Simulation summary

When the strontium nickel germanide SrNi$_{2}$Ge$_{2}$ (space group I4/mmm) is calculated with AM05, the volume is 17.3 Å³/atom.

When 1T-NbTe2 (space group P-3m1) is calculated with vdW-DF-cx, the volume is 25.7 Å³/atom. Measurements on NbTe2 (C2/m) find a volume of 26.20 Å³/atom (diffraction).